{"compound": "Pb5SnS3Te3", "space_group": "P3m1, no. 156", "method": "HSE06", "lattice constant a [Å]": 4.390, "lattice constant c [Å]": 21.52, "density [g/cm³]": 7.556, "mean distance to the nearest neighbour [Å]": 3.081, "shortest distance from Sn to its first shell of neighbours [Å]": 2.950, "longest distance from Sn to its first shell of neighbours [Å]": 3.157}
{"compound": "InGaS3", "space_group": "Cmc2_1, no. 36", "method": "HSE06+D3(BJ)", "calculated band gap [eV]": 2.81, "experiment": "InGaS3 (P61): band gap 2.73 eV (imaging spectroscopic ellipsometry)"}
{"compound": "Sc3BiTe2", "space_group": "Immm, no. 71", "method": "PET-OMAD-S (machine-learned potential)", "volume [Å³ per atom]": 24.9}
{"compound": "C2H2BClF3N", "space_group": "P-1, no. 2", "method": "HSE06+D3(BJ)", "volume [Å³ per atom]": 12.8, "experiment": "volume 12.98 Å³/atom (173 K, diffraction)"}
{"compound": "Au8Mg3", "space_group": "C2/m, no. 12", "method": "PBEsol", "density of states within about 0.4 eV of the Fermi level [states/eV per atom]": 0.265, "shear modulus (Hill average) [GPa]": 39.08, "Young's modulus (Hill average) [GPa]": 106.7, "Poisson's ratio (Hill average)": 0.365, "longitudinal speed of sound in a polycrystal [km/s]": 3.539, "transverse speed of sound in a polycrystal [km/s]": 1.631}
{"compound": "NaCl-type NpSe", "method": "PET-OMat-S (machine-learned potential)", "remark": "without LO-TO splitting", "top optical phonon [cm⁻¹]": 185}
{"compound": "CsTiSe2", "space_group": "C2/c, no. 15", "system": "biaxially strained by -2% in the (100) plane", "method": "PET-OMat-S (machine-learned potential)", "energy relative to the unstrained cell [meV/atom]": 2.844, "mean in-plane stress, positive in tension [GPa]": -0.604}
{"compound": "HfFePtSi2", "space_group": "I-4m2, no. 119", "method": "PET-OMat-S (machine-learned potential)", "bulk modulus [GPa]": 186}
{"compound": "AgIn2F7", "space_group": "R-3m, no. 166", "system": "[0001] axis strained uniaxially by -2.25%", "method": "PBEsol", "volume [Å³ per atom]": 13.1}
{"compound": "LiTlO", "space_group": "Pmmn, no. 59", "method": "PBEsol", "lowest optical phonon at the zone centre (negative if imaginary) [cm⁻¹]": 17.32}
{"compound": "Ba2Pb4HfO8", "space_group": "I4/mmm, no. 139", "system": "pressure: 6 GPa", "method": "HSE06", "calculated band gap [eV]": 1.72}
{"compound": "C22H15F2O6P", "space_group": "P1", "method": "rVV10", "remark": "doubtful", "mean electron mass [electron masses]": 6.74}
{"compound": "cubic antiperovskite Ca3GeO", "space_group": "Pm-3m", "system": "at 4 GPa", "method": "PBEsol", "volume [Å³ per atom]": 19.3, "experiment": "Ca3GeO (Pm-3m) at ambient pressure: volume 21.14 Å³/atom (diffraction)"}
{"compound": "Hf3Rh", "space_group": "Cmcm, no. 63", "method": "PBEsol", "volume [Å³ per atom]": 19.3}
{"compound": "RuGa2Al6", "space_group": "P-62m, no. 189", "method": "r²SCAN", "volume [Å³ per atom]": 15.8}
{"compound": "MgYAu2", "space_group": "Amm2", "method": "WC", "remark": "doubtful: it relaxed to a cell whose proportions differ from the given one's by over 8%", "volume [Å³ per atom]": 20.9}
{"compound": "Al5H9", "space_group": "I4mm", "method": "DD-RSH-CAM", "calculated smallest direct gap [eV]": 4.165, "median energy of the optical transitions [eV]": 6.649}
{"compound": "ordered SnS0.5Te0.5", "space_group": "R-3m, no. 166", "method": "r2SCAN+rVV10", "density [g/cm³]": 5.942, "mean distance to the nearest neighbour [Å]": 2.977, "lattice constant a [Å]": 4.297, "lattice constant c [Å]": 20.82, "shortest distance from Sn to another atom [Å]": 2.924}
{"compound": "PdCo2Sn4", "space_group": "R-3m", "method": "r²SCAN", "density of states within about 0.2 eV of the Fermi level [states/eV per atom]": 0.568}
{"compound": "Li8SnPbO8", "space_group": "Amm2, no. 38", "method": "evGW0@PBEsol", "calculated band gap [eV]": 4.15}
{"compound": "RbLiWO4", "space_group": "P63", "method": "PBEsol", "lowest optical phonon at the zone centre (negative if imaginary) [cm⁻¹]": 23.94, "mean electronic relative permittivity": 2.604, "long-wavelength refractive index (mean over directions)": 1.614, "birefringence (extraordinary less ordinary index)": 0.002}
{"compound": "ordered LaP0.8Sb0.2", "space_group": "Immm, no. 71", "method": "MS-PBEl", "calculated band gap [eV]": 0.00}
{"compound": "FeSi-type PtAl", "method": "r²SCAN", "bulk modulus [GPa]": 204}
{"compound": "HfGeO4", "space_group": "Cmmm", "system": "-3.6% biaxial strain in the (100) plane, other dimensions held", "method": "r2SCANh", "calculated smallest direct gap [eV]": 3.458, "median energy of the optical transitions [eV]": 12.29}